Simulation summary

Li2NbBiO6 in R3 (ordered, space group R3, 54% unlike pairs) was studied in DFT (PBE) (remark: doubtful: it includes the strain energy of another functional's geometry), where its enthalpy of formation equals -1.8 eV atom⁻¹.
Within PET-OMAD-S (machine-learned potential), Y2CaSe4 in Fd-3m is found to have an enthalpy of formation of -1.9 eV atom⁻¹.
Ag3VO4 in P-1 (+3% biaxial strain in the (001) plane) was studied in vdW-DF-cx, where its computed VBM–CBM gap equals 0.9 eV.
Within PBE+U, RbAg3Fe4F12 in Pm is found to have a maximum site-projected spin moment of 3.770 Bohr magnetons.
ZnAlC in F-43m was studied in optB88-vdW, where its enthalpy of formation equals 0.8 eV atom⁻¹.
Within PBE0@PBE, RbAuSe in Cmcm (+4.5% shear, axes [001] and [010]) is found to have a computed VBM–CBM gap of 3.3 eV.
Ru4GeSi3 in R3 was studied in HSE06@PBE (remark: doubtful: the step to a band edge, which was taken from another method's bands, may not hold here), where its computed lowest direct bandgap equals 0.349 eV.
CaZrO2S in P4/mmm was studied in MACE-MPA-0 (machine-learned potential), where its lowest q = 0 optical phonon frequency ν_opt (minus sign if imaginary) equals -231.4 cm⁻¹.
Within rev-vdW-DF2, cubic boron arsenide in F-43m is found to have a ν_H of 0.138, an empirically estimated Vickers hardness of 18.75 GPa, a v_L (polycrystal) of 7.601 km/s, a polycrystalline transverse sound velocity of 4.926 km/s and a Debye temperature from elastic wave velocities of 668.9 K. Measurements on it find a Poisson's ratio of 0.22 (cubic), a Knoop hardness of 19 GPa and a Debye temperature of 800 K (zincblende).
ordered W0.25Mo0.75Te2 in Pmm2 (-1% uniaxial strain parallel to [100]) was studied in rev-vdW-DF2, where its lattice parameter a equals 3.499 angstrom, its lattice parameter b equals 14.10 angstrom, its c lattice constant equals 6.136 angstrom, its crystal density equals 8.186 g/cm³, its nearest-neighbor distance averaged over all atoms equals 2.728 angstrom and its shortest Te–neighbor distance in the first coordination shell equals 2.726 angstrom.
Within DFT (PBEsol), YScN2 in P4/mmm (remark: without LO-TO splitting) is found to have a highest optical phonon frequency at Γ of 527 cm⁻¹.
ordered Sn0.5Ge0.5Te in R-3m ((0001) in-plane biaxial strain of +3.6%, no out-of-plane cell relaxation) was studied in MACE-MPA-0 (machine-learned potential), where its E_strain equals 20.87 meV atom⁻¹ and its direction-averaged in-plane stress σ_ip (positive for tension) equals 2.936 GPa.
Within DFT (LDA), BeZnSe2 in P3m1 is found to have a computed VBM–CBM gap of 2.3 eV.
Within DFT (PBEsol), rock-salt yttrium monosulfide in Fm-3m (under 2 GPa) is found to have an atomic volume of 20 Å³/atom. In the lab, YS (Fm-3m) at ambient pressure shows a volume of 20.65 Å³/atom (diffraction).
Within vdW-DF, KNaTaNbO6 in Pmmm (biaxial ε_∥ = -2.4%, (100) plane) (remark: doubtful) is found to have a harmonic average of the effective mass of holes over crystal directions of 1.500 m_e.
Within hybrid DFT (HSE06), SrMnF4 in I4/mcm is found to have a computed VBM–CBM gap of 4.8 eV.